| Formula | Symmetry | System | experiment | Functional | Remark | Result |
|---|---|---|---|---|---|---|
| NaLaHf2O6 | #146 | - | - | HSE06 | - | computed VBM–CBM gap 5.8 eV |
| Cd2TiO4 | #95 | - | - | PBEsol | - | CBM effective mass 0.41 m₀ |
| TlYbBr3 | #221 | - | - | PBEsol | doubtful | harmonic mean of the directional hole effective masses 1.362 m₀ |
| La3CuPbS7 | P63 | - | - | PBEsol | doubtful | average electronic part of the relative permittivity 9.675; orientationally averaged refractive index in the long-wavelength limit 3.111 |
| Mg2CuAs2O8 | #2 | - | - | PBEsol | - | computed VBM–CBM gap 0.8 eV |
| Al3B2Sb5 | I-4m2 | - | - | PET-MAD-S 1.6 (machine-learned potential) | - | mean atomic volume 25 Å³/atom |
| MnRuZnGa | F-43m | spins tetrahedral | - | optB86b-vdW | - | mean density of states in a window of roughly ±0.4 eV centred on EF 0.779 states/eV per atom; maximum atom-resolved spin moment 2.803 μ_B; relative total energy (ferromagnetic start = 0) 199.6 meV per Mn atom |
| MoS3 | Imma | - | - | r2SCAN | - | mean density of states in a window of roughly ±0.2 eV centred on EF 0.678 states/eV per atom |
| α-ferric oxide | #167 | P = 10 GPa | Fe2O3 (R-3c) at ambient pressure: volume 10.09 Å³/atom (diffraction) | PBEsol | - | mean atomic volume 8 Å³/atom |
| FeSbO4 (iron antimonate) | #109 | (001) in-plane biaxial strain of +1.2% | - | r2SCAN+rVV10 | - | computed VBM–CBM gap 1.3 eV |
| Au2Co2TeO6 | #12 | (010) in-plane biaxial strain of +3% | - | r2SCAN | - | maximum atom-resolved spin moment 2.671 μ_B; average in-plane stress (σxx + σyy)/2 (tensile > 0) 6.210 GPa |
| PbHg2ZnTe4 | #160 | - | - | r2SCAN | - | heat of formation -0.3 eV atom⁻¹ |
| In3PBi2 | P4/mmm | - | - | LDA | - | mean density of states in a window of roughly ±0.2 eV centred on EF 0.541 states/eV per atom |
| Ta3SBr7 | Cm | +3% uniaxial strain along [010] | - | OFR2 | - | reflectance (589 nm) 24.67 %; refractive index at 589 nm 2.918; imaginary part of the refractive index at 589 nm 0.381; refractive index at 193 nm 2.569; imaginary part of the refractive index at 193 nm 1.466 |
| C14H8S2 | #14 | - | volume 11.02 Å³/atom (123 K, diffraction) | r2SCAN+D3(BJ) | - | mean atomic volume 11 Å³/atom |
| NbGe | #71 | - | - | r2SCAN | - | bulk modulus B0 156 GPa |
| ordered Ga1.5Al1.5P2N | #156 | - | - | PBEsol+SOC | - | polycrystalline shear modulus in the Voigt-Reuss-Hill approximation 52.59 GPa; Young's modulus E in the Hill approximation 134.9 GPa; stiffness matrix element C11 173.8 GPa; stiffness matrix element C12 68.04 GPa; stiffness matrix element C13 55.55 GPa; stiffness matrix element C33 229.1 GPa |
| ScHfIn4 | F-43m | - | - | PET-OMAD-S (machine-learned potential) | - | mean atomic volume 22 Å³/atom |
| Xe (xenon) | #69 | - | - | r2SCAN | doubtful: it includes the strain energy of another functional's geometry | energy relative to hcp 12.63 meV per atom |
| CoPS (cobalt phosphosulfide) | #29 | - | - | PET-OMat-S (machine-learned potential) | - | polycrystalline shear modulus in the Voigt-Reuss-Hill approximation 112.2 GPa; Young's modulus E in the Hill approximation 269.6 GPa; Hill-averaged Poisson ratio 0.202; longitudinal acoustic velocity (polycrystalline average) 7.663 km/s; transverse sound velocity vt of the polycrystalline aggregate 4.685 km/s; θD^el 651.6 K |
| Ca2MgSO6 | #225 | - | - | SevenNet-0 (machine-learned potential) | - | longitudinal acoustic velocity (polycrystalline average) 8.360 km/s; transverse sound velocity vt of the polycrystalline aggregate 4.480 km/s; θD^el 682.1 K |
| CaSn2Te3 | P-3m1 | -2% biaxial strain in the (0001) plane | - | PBEsol | - | harmonic mean of the directional hole effective masses 0.111 m₀; E_strained − E_unstrained 5.385 meV per atom; average in-plane stress (σxx + σyy)/2 (tensile > 0) -1.328 GPa |
| Zn6S5Te | #5 | - | - | PBEsol | - | mean atomic volume 20 Å³/atom |
| epsilon-manganese | - | at 10 GPa, starting from hcp | - | WC | doubtful | mean magnitude of the group velocity on the Fermi surface 3.070 10⁵ m/s |
| Hf5Sc2N3 | #166 | - | - | PBEsol | - | heat of formation -1.2 eV atom⁻¹ |
| MnSe | P63/mmc | spins 90° spiral | - | PBEsol | - | mean density of states in a window of roughly ±0.4 eV centred on EF 0.615 states/eV per atom; maximum atom-resolved spin moment 3.622 μ_B; relative total energy (ferromagnetic start = 0) -66.73 meV per Mn atom |
| SrAu5Zn | I-4m2 | at 10 GPa | - | PET-MAD-S 1.6 (machine-learned potential) | - | mean atomic volume 18 Å³/atom |
| PdHgCu3 | #15 | - | - | r2SCAN+rVV10 | - | mean atomic volume 14 Å³/atom |
| RbKSc2As2O | #107 | - | - | r2SCAN | - | length of lattice vector a 4.382 Å; lattice parameter c 17.53 Å; density ρ 3.753 g/cm³; average nearest-neighbor distance 2.643 Å |
| C6H2B2Cl2O4 | P-1 | at 2 GPa | C6H2B2Cl2O4 (P-1) at ambient pressure: volume 13.04 Å³/atom (100 K, diffraction) | rVV10 | - | mean atomic volume 11 Å³/atom |
| Ti2Rh2Co2ZnAl | #115 | - | - | SevenNet-0 (machine-learned potential) | - | bulk modulus B0 180 GPa |
| Li2PtF6 (lithium hexafluoroplatinate(IV)) | #225 | - | Li2PtF6 (P21/c): volume 11.02 Å³/atom (diffraction) | r2SCAN | - | mean atomic volume 13 Å³/atom |